1. IrRh3 in Pmmm: r2SCAN+SOC average DOS within approximately ±0.2 eV of the Fermi level 1.179 states/eV per atom, average Fermi velocity 4.304 10⁵ m/s
2. AgCo2GaF8 in Cmmm, neutral Co vacancy, 24-atom cell: r2SCAN meta-GGA (remark: not the ground state) net spin magnetic moment per cell 11 μB, maximum atom-resolved spin moment 3.052 μB
3. BaPt2Sb2 in C2/m, neutral Sb vacancy (4-fold site), 40-atom cell: r2SCAN+SOC average DOS within approximately ±0.4 eV of the Fermi level 0.464 states/eV per atom
4. BaCeN2(11-20) slab in P6_3/mmc, 7.3 Å film: DFT (PBEsol) calculated minimum vertical band gap 0.818 eV
5. antifluorite Mg2Si(1 1 1) slab, 14.6 Å film: r2SCAN+rVV10 ionization potential 3.4 eV
6. Al2MnWO8 in Cmmm: r2SCAN meta-GGA (remark: doubtful) hole effective mass m_h* harmonically averaged over directions 2.208 m_e
7. CaNiSi3(1 0 0) slab in I4mm, 8.1 Å film: BLYP (remark: doubtful: it includes the strain energy of another functional's geometry) specific surface energy 0.5 J m-2
8. V5Pd7 in C2/m, (100) surface, 12.2 Å film: DFT-LDA average DOS within approximately ±0.2 eV of the Fermi level 1.167 states/eV per atom
9. CdIn2Se4 in Fmm2, substitutional Sc on the In site (site 2 of 2), 1 in 8: HSEsol calculated widest band gap in the vicinity of the Fermi level 1.870 eV, calculated occupied-unoccupied gap 1.870 eV [experiment: undoped CdIn2Se4 (P-42m): band gap = 1.55 eV (photocurrent spectral response in a photoelectrochemical cell)]
10. KNa2P(1 0 0) slab in Pmmn, 14.7 Å film: TASK calculated E_gap 1.7 eV
11. ZrSi2O6 in C2/c: rigid-ion Morse (force field) volume per atom 13 Å^3/atom
12. BaSrAl4Ge4 in Cmmm: DFT (PBEsol) B_0 51 GPa
13. MgAuSb, (110) film, about 11 Å thick (on the ordered crystal's own axes), with Sn for the outermost Mg: TASK calculated E_gap 0.0 eV
14. MgZn2Al3Sb3Te3 in Cm: SCAN+rVV10 volume per atom 29 Å^3/atom
15. NbTa5W3 in Imm2: r2SCAN meta-GGA average DOS within approximately ±0.4 eV of the Fermi level 0.923 states/eV per atom, mixing energy relative to NbW8 and NbTa8 in the I4/mmm structure -55.93 meV per atom
16. FePd6Zn5 in C2/m, neutral Zn vacancy (next to 8 Pd and 4 Zn), 24-atom cell, from the pure elements: vdW-DF-cx (remark: doubtful: it includes the strain energy of another functional's geometry) formation enthalpy 2.0 eV
17. VWFe2 in P4/mmm, (110) surface, 7.8 Å film: HSE06 hybrid DFT (remark: doubtful: it includes the strain energy of another functional's geometry) specific surface energy 3.5 J m-2
18. Nb5Ir7 in Pmm2, neutral Nb vacancy (site 1 of 3), 24-atom cell, Ir-rich: DFT (PBEsol) formation enthalpy 1.6 eV
19. CdMg3S3Se in Amm2: MS2 volume per atom 24 Å^3/atom
20. LaCuS2 in P3m1, (11-20) surface, 12.1 Å film: r2SCAN meta-GGA specific surface energy 0.5 J m-2
21. Zr4TiN5 in I4/m, (110) surface, 10.0 Å film: HSE03 WF 2.2 eV
22. Pt3Cu5 in Cmmm: HISS average DOS within approximately ±0.4 eV of the Fermi level 0.318 states/eV per atom
23. Sr3Au2Ge2(0 0 1) slab in C2/m, 7.2 Å film: optPBE-vdW average DOS within approximately ±0.2 eV of the Fermi level 0.793 states/eV per atom
24. TaNbW6(0 1 0) slab in Imm2, 6.7 Å film: r2SCAN+SOC calculated E_gap 0.0 eV